Simulation summary

Formula & Space group & System & experimental value & Functional & Average volume per atom [A^3/atom] \\
\hline
monoclinic Pb$_2$S$_3$ & P2$_1$/c & 1 GPa & - & PET-OMat-S (machine-learned potential) & 26 \\
Sc5In4Ge & P4/mmm & +3% biaxial strain in the (110) plane & - & DFT-r2SCAN & 22 \\
monoclinic CoTaScSi$_2$ & C2/m & - & - & DFT-PBEsol & 14 \\
NbAg3 & Fm-3m & - & - & mBEEF & 17 \\
C2H3As & Cmc21 & - & - & r2SCAN+D3(BJ) & 14 \\
monoclinic NiPS$_3$ & C2/m & uniaxial strain ε = +1% along [100] & - & rev-vdW-DF2 & 18 \\
tetragonal ZnHg$_4$SeTe$_4$ & I-4m2 & under biaxial strain of +2% in the (001) plane & - & PET-OMAD-S (machine-learned potential) & 32 \\
tetragonal Rh$_3$Hf$_2$ & I4/mmm & - & - & DFT-r2SCAN & 17 \\
Ba2P2O7 & C2/m & - & Ba2P2O7 (Pnma): volume = 16.36 Å³/atom (296 K, diffraction) & DFT-HSE06 & 17 \\
cubic Cs$_3$SO$_4$Cl & P-43m & - & - & r2SCAN+rVV10 & 27 \\
PbAs2S4 & R-3m & - & PbAs2S4 (Pnma): volume = 23.16 Å³/atom (diffraction) & rev-vdW-DF2 & 22 \\
Ru6In5Sn & Cmmm & +2% biaxial strain in the (001) plane & - & DFT-PBEsol & 16 \\